DFT results

compound	symmetry	case	experiment	theory	remark	result
Pd₅BiSe₂	I4/mmm, tetragonal	-	-	phonons alone in r²SCAN, at 300 K	-	mean free path of conduction electrons at 300 K with the r2SCAN meta-GGA 4.6 nm
Y₂ZnO₄	C2/m, monoclinic	-	-	r²SCANh	without LO-TO splitting	maximum zone-center phonon frequency (no LO-TO splitting) 702 cm-1
NaNbO3	R3c	-	-	r2SCAN	-	shear modulus of elasticity 53 GPa; Young's modulus E 138 GPa
Ba₄OF₆	P4₂/nmc, tetragonal	(201)-oriented surface	-	r2SCAN	-	surface energy γ 0.4 J/m²
BaNiTeO₆	P312, trigonal	-	-	HSE06	-	frequency of the highest optical mode at Γ calculated with the HSE06 hybrid functional, neglecting LO–TO splitting 718 cm-1; IR intensity of the strongest mode (HSE06) 2800 km/mol per formula unit; total IR intensity per unit volume (HSE06) 40.55 km/mol per Å³; HSE06-calculated ratio of the strongest infrared line's strength to the summed strength of all lines 54 %; strongest IR-active phonon frequency from the HSE06 hybrid functional 522 cm-1
HgCd₂S₃	Cc, monoclinic	-	-	r²SCAN's bands fitted to HSE06's (with spin-orbit coupling)	-	input bandgap (HSE06+SOC) 1.51 eV
15R-zinc(II) sulfide	-	-	-	strained cells' stresses (r²SCAN+rVV10)	-	AMSET input longitudinal modulus 128 GPa
HoCoSi₂	Cmcm, orthorhombic	-	volume 15.36 Å³/atom (diffraction)	r2SCAN	-	cell volume per atom 16 Å3/atom
Bi₂MgMnO₆	R3, rhombohedral	-	-	r²SCAN+U	-	ΔHf -1.9 eV atom⁻¹
Ag2CdGeS4	Pna21	-	-	Boltzmann equation in r²SCAN	-	average κL at 300 K (BTE, r2SCAN) 0.49 W m-1 K-1; lattice thermal conductivity along the least conductive direction at 300 K (BTE, r2SCAN) 0.45 W m-1 K-1; highest-to-lowest directional ratio of lattice thermal conductivity κl at 300 K obtained by solving the BTE with r2SCAN force constants 1.18; mean relative phonon linewidth at 300 K (BTE, r2SCAN) 5.51 %; off-diagonal share of the lattice thermal conductivity at 300 K from r2SCAN Boltzmann transport 31.67 %
AlTi₂V₂N₃	P6₃/mmc, hexagonal	wavelength: 633, thickness: 10	-	PBEsol, for the best-conducting or the mean polarisation	above a zero of ε1 at 0.46 eV that is too damped to count	lowest plasmon energy for the electric field along the most conductive direction or averaged over directions 15.50 eV
tin(II) sulfide	Cmc2₁, orthorhombic	-	-	r²SCAN+rVV10	-	total magnetic moment per atom 0.0 μB per atom
Cu2SnSeS2	Cc	carriers: holes, per-atom: 0.05	-	r2SCAN	-	r2SCAN Tc for p-type doping of 0.05 holes per atom 0.0 K; r2SCAN superconducting transition temperature from anisotropic theory with 0.05 holes per atom 0.0 K; electron-phonon coupling strength calculated with r2SCAN at a hole concentration of 0.05 per atom 0.147; Allen–Dynes log-average phonon frequency (0.05 holes/atom, r2SCAN) 12.5 meV
V3Mo3Si2	R32	(10-11) surface	-	r2SCAN	-	work function φ 4.1 eV
CdSc₂Se₄	Fd3̄m, cubic	-	-	r²SCAN+rVV10	-	a-axis lattice thermal conductivity at 300 K (r2SCAN, phonon BTE) 4.94 W m-1 K-1; κL along b at 300 K (r2SCAN, phonon BTE) 4.94 W m-1 K-1; r2SCAN BTE lattice thermal conductivity along c at 300 K 4.94 W m-1 K-1; mean free path above which phonons carry half of the heat at 300 K (Boltzmann transport, r²SCAN) 103.2 nm; κL (avg., isotopically pure, 300 K, r2SCAN-BTE) 4.99 W m-1 K-1; four-phonon scattering rate of heat-carrying phonons normalized to their total rate at 300 K (Boltzmann equation, r2SCAN functional) 11.3 %
Ti₂VO₄	C2/c, monoclinic	-	-	r²SCAN+U	-	max. atomic moment 2.12 Bohr magnetons; saturation magnetization 0.00 T